Simulation summary

BiSbS₃ (Pnma) by hybrid DFT (HSE06) → calculated smallest direct band-gap energy Eg,dir 1.78 eV
Rb₂Sn₂O₃ (R3̄m) by r²SCAN+rVV10 → calculated smallest direct band-gap energy Eg,dir 1.23 eV
LaSbS₃ (P2₁/c) by HSE06+D3 → calculated smallest direct band-gap energy Eg,dir 2.40 eV, density 4.96 g/cm^3, formation energy with respect to competing phases 49 meV/atom
K₂SnO₂ (P1̄) by hybrid DFT (HSE06) → calculated smallest direct band-gap energy Eg,dir 2.22 eV
CaZn₂N₂ (P3̄m1) by hybrid DFT (HSE06) → calculated smallest direct band-gap energy Eg,dir 1.89 eV; vs experiment: band gap 1.92 eV (trigonal, isostructural to CaMg2N2, ceramic, 300 K, photoluminescence)
YCuOSe (P4/nmm) by hybrid DFT (HSE06) → calculated smallest direct band-gap energy Eg,dir 2.40 eV, calculated electronic band gap Eg with SOC included 2.31 eV, density 6.23 g/cm^3, formation energy with respect to competing phases -24 meV/atom; vs experiment: optical gap 2.58 eV (polycrystal, bulk)
NaSr3NbO6 (R-3c) by hybrid DFT (HSE06) → calculated smallest direct band-gap energy Eg,dir 4.95 eV
Y₃Sb₅O₁₂ (I4̄3m) by hybrid DFT (HSE06) → calculated smallest direct band-gap energy Eg,dir 4.26 eV, calculated electronic band gap Eg with SOC included 4.23 eV
Ca₃GaN₃ (P6₃/m) by hybrid DFT (HSE06) → calculated smallest direct band-gap energy Eg,dir 2.14 eV, calculated electronic band gap Eg with SOC included 1.86 eV
Zn₃BeS₄ (I4̄2m) by B3LYP → calculated smallest direct band-gap energy Eg,dir 4.04 eV, density 3.63 g/cm^3, formation energy with respect to competing phases 18 meV/atom
Y₂Ge₂O₇ (P2₁/c) by hybrid DFT (HSE06) → calculated smallest direct band-gap energy Eg,dir 5.89 eV
CsLiCrO₄ (P2₁/c) by hybrid DFT (HSE06) → calculated smallest direct band-gap energy Eg,dir 4.54 eV
Cu₂Al₂Te₃S (C2) by hybrid DFT (HSE06) → calculated smallest direct band-gap energy Eg,dir 2.05 eV
BiS2 (C2/m) by hybrid DFT (HSE06) → calculated smallest direct band-gap energy Eg,dir 1.92 eV
LaGaTeO₆ (P312) by hybrid DFT (HSE06) → calculated smallest direct band-gap energy Eg,dir 5.29 eV, calculated electronic band gap Eg with SOC included 5.15 eV
hexagonal WSi₂ (P6₂22) by hybrid DFT (HSE06) → calculated smallest direct band-gap energy Eg,dir 1.14 eV, calculated electronic band gap Eg with SOC included 0.40 eV; vs experiment: WSi2 (hexagonal, P6222): band gap 0.4 eV (film, thermal gap from intrinsic region above 800 K, metastable phase, sheet resistivity vs temperature)